Simulation summary

crystal  symmetry  system  functional  remark  result  lab value
Mo4GaC2As  P-6m2  using the V4GaC2As cell parameters  HSE06  -  electronic DOS in a window of about ±0.2 eV centered on the Fermi energy 0.465 states/eV per atom  -
MgBe2ZnS4  P-42m  -  SevenNet-0 (machine-learned potential)  without LO-TO splitting  top zone-centre optical mode 526 cm-1  -
Ta2Hf2GeSi  P4mm  -  r²SCAN  -  density ρ 12.87 g/cm3; avg. NN distance rNN 2.635 Å; a-axis lattice constant 3.783 Å; unit-cell parameter c 7.386 Å; Hf-site bond length averaged over the 8 nearest neighbours 2.733 Å  -
Ca6AlGa3As8  P1  -  r²SCAN  -  density ρ 4.094 g/cm3; avg. NN distance rNN 2.610 Å; a-axis lattice constant 6.634 Å; unit-cell edge length b 8.234 Å; unit-cell parameter c 8.236 Å; mean Al–neighbor distance (4 nearest neighbors) 2.467 Å  -
rhombohedral BiAlO3  -  +0.8% (11-20) biaxial strain  r²SCAN  -  a-axis lattice constant 5.400 Å; unit-cell parameter c 13.46 Å; density ρ 8.369 g/cm3; avg. NN distance rNN 1.953 Å; shortest Al–X distance (X in the first shell) 1.871 Å; longest Al–neighbour distance in the first coordination sphere 2.004 Å  unstrained BiAlO3 (R3c): a = 5.375, c = 13.391 Å (powder); unstrained BiAlO3 (perovskite, R3c): density = 8.201 g/cm³ (from unit-cell volume)
MgAg2SiTe4  I-4  -  HSE06  -  enthalpy of formation -0.39 eV atom⁻¹  -
BiAlPAs  Cc  -  SOGGA11-X  -  volume 26.0 Å³/atom  -
Hg3Zn5S5Se3  P3m1  +1.2% (0001) biaxial strain  r²SCAN  -  calculated smallest direct gap 0.269 eV  -
Lu2HfN3  P-3m1  on the lattice of Y2HfN3  HSE06  -  calculated band gap 0.00 eV  -
Sr2MnWO6  I4/m  -  GGA-PBEsol  not the ground state  magnetic moment per atom 0.44 μB/atom  -
NbB4  P63/mmc  -  SevenNet-l3i5 (machine-learned potential)  without LO-TO splitting  top zone-centre optical mode 932 cm-1  -
Ti3Mo2Si2C7  R3m  -  r²SCAN  -  a-axis lattice constant 3.218 Å; unit-cell parameter c 57.26 Å; density ρ 4.616 g/cm3; avg. NN distance rNN 1.964 Å; shortest Ti–X distance (X in the first shell) 2.006 Å; longest Ti–neighbour distance in the first coordination sphere 2.104 Å  -